{"formula": "CaMg2PBi", "sg": "P3m1, trigonal", "xc": "LDA", "reciprocal of the direction-averaged inverse hole effective mass [mₑ]": 0.217}
{"formula": "cubic perovskite cesium tribromogermanate", "xc": "r2SCAN", "m.p. [K]": 558.8}
{"formula": "CaWO4", "sg": "I41/a", "case": "at 6 GPa", "xc": "PET-MAD-S 1.6 (machine-learned potential)", "atomic volume [Å³ per atom]": 12, "measured": "CaWO4 (I41/a) at ambient pressure: volume 13.02 Å³/atom (298 K, diffraction)"}
{"formula": "PdS (palladium monosulfide)", "sg": "P63/mmc, hexagonal", "xc": "PET-MAD-S 1.6 (machine-learned potential)", "formation enthalpy [eV per atom]": -0.3, "measured": "PdS (P42/m): formation enthalpy -75 kJ/mol, or -0.389 eV/atom"}
{"formula": "Y2ScAlO6", "sg": "P4/mmm, tetragonal", "case": "lattice fixed to that of La2ScAlO6", "xc": "r2SCAN", "calculated E_gap [eV]": 2.8}
{"formula": "ordered Mg0.25Zn0.75O", "sg": "R3m, rhombohedral", "xc": "PET-OMat-S (machine-learned potential)", "atomic volume [Å³ per atom]": 12}
{"formula": "SiGe5P8", "sg": "Pm", "xc": "LDA", "formation enthalpy [eV per atom]": 0.2}
{"formula": "CaGa2", "sg": "P63/mmc, hexagonal", "case": "ε_biax = -1% in the (0001) plane", "xc": "PBEsol", "remark": "without LO-TO splitting", "top zone-centre optical mode [1/cm]": 240}
{"formula": "zinc-blende cadmium(II) selenide", "xc": "PBE+D3(BJ)", "calculated E_gap [eV]": 0.5, "measured": "band gap 1.7 eV (sphalerite, 300 K, direct)"}
{"formula": "Pb2MgSe2Te", "sg": "P-3m1, trigonal", "xc": "HSE06@PBE", "calculated min. direct gap [eV]": 1.219}
{"formula": "CdHg2ZnTe4", "sg": "Pmm2, orthorhombic", "case": "uniaxial strain ε = -2.4% along [001]", "xc": "r2SCAN", "atomic volume [Å³ per atom]": 33}
{"formula": "Sr3ZnFe2O6", "sg": "P4/mmm", "xc": "PBEsol", "density of states N(E) averaged over approximately EF ± 0.4 eV [states/eV per atom]": 0.388, "spin polarization near the Fermi level [%]": -69.93, "highest spin moment of any atom [μB]": 2.821}
{"formula": "HfZr2Ta2N5", "sg": "R-3m, rhombohedral", "xc": "PET-MAD-S 1.6 (machine-learned potential)", "bulk elastic modulus [GPa]": 241}
{"formula": "ZrGeO4", "sg": "P-4m2", "xc": "r2SCAN", "me* [mₑ]": 0.30}
{"formula": "wurtzite cadmium monosulfide", "xc": "r²SCAN+D3(BJ)", "atomic volume [Å³ per atom]": 25, "measured": "volume 25.12 Å³/atom (diffraction)"}
{"formula": "WSSe", "case": "sheet, -1.6% biaxial strain in its plane", "xc": "GFN1-xTB (tight binding)", "remark": "without LO-TO splitting", "top zone-centre optical mode [1/cm]": 430}
{"formula": "Ti2NbVO8", "sg": "C2/m, monoclinic", "xc": "SCAN", "remark": "doubtful: it includes the strain energy of another functional's geometry", "formation enthalpy [eV per atom]": -3.1}
{"formula": "Pb2TiNbO6", "sg": "Pmm2, orthorhombic", "xc": "PBEsol", "density of states N(E) averaged over approximately EF ± 0.2 eV [states/eV per atom]": 0.241}
{"formula": "TaMn6Al3As3", "sg": "P-6m2, hexagonal", "case": "ε_biax = -1.2% in the (0001) plane", "xc": "PBEsol", "εzz (z normal to the (0001) plane) [%]": 0.357}
{"formula": "Au2CuIn3", "sg": "P-3m1, trigonal", "xc": "PBE", "volumetric mass density [g/cc]": 10.16, "mean nearest-neighbour (NN) spacing [angstrom]": 2.743, "cell parameter a [angstrom]": 4.288, "average distance from the In site to its 6 nearest neighbors [angstrom]": 2.832}
{"formula": "LaIr3Ge2", "sg": "P6/mmm, hexagonal", "case": "uniaxial strain ε = +3% along [1-100]", "xc": "PBE", "frequency of the lowest Γ-point optical mode (negative values denote imaginary frequencies) [1/cm]": 37.49}
{"formula": "cubic GeTiO3", "xc": "PBE", "frequency of the lowest Γ-point optical mode (negative values denote imaginary frequencies) [1/cm]": -236.1, "orientationally averaged electronic relative permittivity εr,∞": 9.661, "orientationally averaged refractive index in the long-wavelength limit": 3.108, "double refraction (ne − no)": 0.000}
{"formula": "ordered Ta0.5Nb0.5N", "sg": "C2/m, monoclinic", "xc": "MACE-MPA-0 (machine-learned potential)", "atomic volume [Å³ per atom]": 11}
{"formula": "ZrSiC2", "sg": "P63mc", "case": "-2.4% biaxial strain in the (0001) plane", "xc": "PBEsol", "εzz (z normal to the (0001) plane) [%]": 1.269}
{"formula": "BaPbZr2O6", "sg": "Pmm2", "case": "-1.6% uniaxial strain along [001]", "xc": "PBE", "atomic volume [Å³ per atom]": 15}
{"formula": "Fe2PtNi", "sg": "Cmmm, orthorhombic", "xc": "LDA", "density of states N(E) averaged over approximately EF ± 0.2 eV [states/eV per atom]": 0.704, "average band velocity magnitude at EF [10⁵ m/s]": 3.818, "spin polarization near the Fermi level [%]": -39.04, "highest spin moment of any atom [μB]": 2.670}
{"formula": "c-boron nitride", "case": "under 3 GPa pressure", "xc": "GW (G₀W₀@LDA)", "calculated min. direct gap [eV]": 11.06, "measured": "BN (hexagonal (h-BN), P63/mmc): smallest direct gap 6.4 eV (film, 300 K, photocurrent spectroscopy)"}
{"formula": "GaB5N6", "sg": "P-62m, hexagonal", "case": "ε_biax = -2.4% in the (11-20) plane", "xc": "r²SCAN+D3(BJ)", "atomic volume [Å³ per atom]": 9}
{"formula": "In2GaAl4N7", "sg": "Imm2, orthorhombic", "xc": "PBE", "calculated min. direct gap [eV]": 1.275}
{"formula": "La4Fe3O10", "sg": "I4/mmm, tetragonal", "xc": "r2SCAN", "highest spin moment of any atom [μB]": 3.970}
{"formula": "TiSnS4", "sg": "P-6m2, hexagonal", "xc": "optB88-vdW", "atomic volume [Å³ per atom]": 21}
{"formula": "BaTiO3 (barium metatitanate)", "sg": "Amm2, orthorhombic", "case": "ε_biax = +2% in the (001) plane", "xc": "LDA", "atomic volume [Å³ per atom]": 13, "measured": "unstrained BaTiO3 (Amm2): volume 12.85 Å³/atom (diffraction)"}